Computed values

At the PBE0@PBE level, gallium aluminum nitride (GaAl2N3) in P3m1 (under biaxial strain of +0.5% in the (0001) plane) shows a calculated lowest direct bandgap of 4.943 eV. When GaAl2N3 (alloy, P63mc) is measured, the band gap is 4.87 eV (film, optical transmittance and reflectance).

According to mBJ, GaAlAsSb in P3m1 has a calculated lowest direct bandgap of 0.178 eV.

According to GW (G0W0@PBE), cubic LaAlO3 has a calculated lowest direct bandgap of 4.794 eV. In experiments on LaAlO3 (perovskite, R-3c), the band gap is 5.6 eV.

At the hybrid DFT (HSE06) level, zirconium hafnium oxide (Zr2HfO6) in P-3m1 shows a calculated lowest direct bandgap of 5.277 eV.

According to PBE+D3(BJ), sodium tin oxide (Na2SnO2) in P212121 has a calculated lowest direct bandgap of 2.415 eV.

According to DFT (PBEsol), barium hafnium titanium oxide (Ba3HfTi2O9) in Amm2 has a calculated lowest direct bandgap of 2.840 eV.

At the DFT (PBEsol) level, tetragonal ZnF2 (+1.6% strain along the [100] axis, no transverse cell relaxation) shows a calculated lowest direct bandgap of 3.360 eV. Experimentally, unstrained ZnF2 (P42/mnm) has a band gap of 7.0 eV.

According to hybrid DFT (HSE06), potassium bromide (KBr) in Fm-3m (keeping the RbBr lattice) has a calculated lowest direct bandgap of 5.210 eV. In the lab, unstrained KBr (Fm-3m) shows an optical gap of 6.7 eV (lowest absorption peak).